Calculated properties

MoW3S8 (Imm2) / LDA / calculated widest gap near the Fermi level 0.783 eV / calculated gap between filled and empty levels 0.783 eV; vs measured: Mo0.25W0.75S2 (alloy, P63/mmc): band gap = 2.27 eV (1 layer, 300 K, scanning tunnelling spectroscopy)
AlIn2B3N6 (Cm, No. 8) / PBE / electron effective mass 0.32 electron masses
CrAu4 (110) surface (I4/m, No. 87), d_slab = 13.8 Å / RPBE / surface energy 1.1 J/m²
CdSb-type ZnAs (001) surface, d_slab = 7.6 Å / HSE06@PBE / calculated band gap 1.4 eV; vs measured: bulk ZnAs (Pbca): band gap = 0.9 eV (diffuse reflectance)